Pb₄GeSe₅ (I4)
functional: SOGGA
calculated direct gap Eg,dir: 0.578 eV
experiment: Pb4GeSe5 (alloy, Fm-3m): band gap = 0.35 eV (300 K)

WMoSSe₃ (P2₁/m)
functional: r2SCAN+D3(BJ)
calculated direct gap Eg,dir: 1.456 eV

SbSeCl (P3m1), sheet, 1 layer
functional: GW (G₀W₀@PBE)
calculated direct gap Eg,dir: 2.975 eV

cesium potassium antimonide (Fm3̄m), (110) surface plane, 9.1 Å film
functional: PBEsol
calculated direct gap Eg,dir: 0.268 eV
experiment: CsK2Sb (cubic, Fm-3m): band gap = 1.0 eV (p-type photocathode)

vacancy-ordered double perovskite rubidium hexachlorozirconate (Fm3̄m), (111) surface plane, 11.7 Å film
functional: r2SCAN+rVV10
calculated direct gap Eg,dir: 4.061 eV

In₄AlP₂Sb₃ (C2), (100) surface plane, 14.6 Å film
functional: PBEsol+D3
calculated direct gap Eg,dir: 0.966 eV

Ca₂CdO₃, (001) thin film, about 10 Å thick ({110} on the underlying cubic axes), with Sr for the outermost Ca
functional: HSE06
calculated direct gap Eg,dir: 2.223 eV

strontium selenite (Pnma)
functional: HSE06
calculated direct gap Eg,dir: 5.476 eV

RbAgInCl₆ (C2), (100) surface plane, 13.8 Å film
functional: LDA
remark: doubtful: the gap is so narrow that the bands may be crossed or inverted
calculated direct gap Eg,dir: 0.122 eV

Mg2CdZnO4 (P3m1), (11-20) surface, 6.7 Å film
functional: HSE06
calculated direct gap Eg,dir: 3.026 eV

arsenic selenide (P3̄m1)
functional: r2SCAN+D3(BJ)
calculated direct gap Eg,dir: 0.680 eV
experiment: As2Se3 (phase not stated): smallest direct gap = 2.2 eV (single crystal, optical absorption and photoconduction)

Al₂BAs₃ (Imm2), (100) surface plane, 11.2 Å film
functional: HSE06
calculated direct gap Eg,dir: 1.623 eV

Hf₂Zr₂SnS₁₀ (C2/m), freestanding sheet, 2 layers
functional: HISS
calculated direct gap Eg,dir: 2.624 eV

FrLuS2 (P63/mmc), (11-20) surface, 4.0 Å film
functional: HSE06
calculated direct gap Eg,dir: 3.767 eV

In₃Al₂NP₄ (Cm), (010) surface plane, 3.9 Å film
functional: HSE06
calculated direct gap Eg,dir: 2.983 eV

Cd₂Zn₃S₂Te₃ (R3m), (112̄0) surface plane, 8.4 Å film
functional: HSE06
calculated direct gap Eg,dir: 2.395 eV

SrTiF6 (R-3m), (11-20) surface, 10.7 Å film
functional: r2SCAN
calculated direct gap Eg,dir: 4.766 eV

Li₃Ba₂TaN₄ (C2/c)
functional: HSE06
calculated direct gap Eg,dir: 3.588 eV

RaAg₂SnSe₄ (I222), (001) surface plane, 8.5 Å film
functional: BEEF-vdW
calculated direct gap Eg,dir: 1.117 eV

RbHS (R3m), (11-20) surface, 15.5 Å film
functional: HSE06
calculated direct gap Eg,dir: 3.929 eV

Hf₂PtSe₃Te₃ (Cm), freestanding sheet, 2 layers
functional: HSE12s
remark: doubtful: the cells may differ in a second way, such as a distortion that only some of them made, so their differences needn't come from the stated change
calculated direct gap Eg,dir: 0.789 eV

Cu₂CdSiS₂Te₂ (Fmm2), (110) surface plane, 8.6 Å film
functional: HSEsol
calculated direct gap Eg,dir: 1.246 eV

LiBa₂AlS₄ (P2₁/m)
functional: r2SCAN+D4
calculated direct gap Eg,dir: 2.768 eV

In₄P₃Sb (R3m), (112̄0) surface plane, 6.4 Å film
functional: HSE06
calculated direct gap Eg,dir: 1.184 eV